{"formula": "Ga2Li2Na", "sg": "I4/mmm", "case": "using the Li2SrGa2 cell parameters", "xc": "PBEsol", "density of states within about 0.2 eV of the Fermi energy [states/eV per atom]": 0.432}
{"formula": "BaMnSb2", "sg": "I4/mmm", "xc": "SevenNet-l3i5 (machine-learned potential)", "E_form [eV/atom]": -0.48}
{"formula": "C14 Mn2Zr", "sg": "P63/mmc", "xc": "PBE", "remark": "doubtful", "maximum site-projected spin moment [Bohr magnetons]": 0.796}
{"formula": "Ba2BiNbO6", "sg": "P4/mmm", "xc": "r²SCAN", "atomic volume [Å^3/atom]": 15.8}
{"formula": "rock-salt niobium carbide", "xc": "PBE", "C44 [GPa]": 164.8, "Poisson's ratio (Hill)": 0.228, "longitudinal wave speed cL in a polycrystal [km s⁻¹]": 8.592, "polycrystalline transverse sound velocity [km s⁻¹]": 5.103, "Debye temperature from elastic constants [K]": 749.9, "lab value": "C44 150 GPa (rock salt, single crystal), Poisson's ratio 0.22 (experiment of Brown et al. 1966), Debye temperature 637 K (NaCl type, 298 K, diffraction, X-ray Debye-Waller factors)"}
{"formula": "ordered Hf0.4Zr0.6C", "sg": "R-3m", "xc": "PET-OMAD-S (machine-learned potential)", "remark": "without LO-TO splitting", "highest phonon wavenumber at q = 0 (without LO–TO splitting) [1/cm]": 663}
{"formula": "NiAs2O6", "sg": "P-31m", "xc": "r2SCAN+rVV10", "maximum site-projected spin moment [Bohr magnetons]": 1.728, "lab value": "ordered moment 2.11 μB (for Ni, neutron powder diffraction)"}
{"formula": "h-BN", "sg": "P63/mmc", "case": "+3% biaxial strain in the (0001) plane, other dimensions held", "xc": "rev-vdW-DF2", "average electron effective mass [mₑ]": 0.51}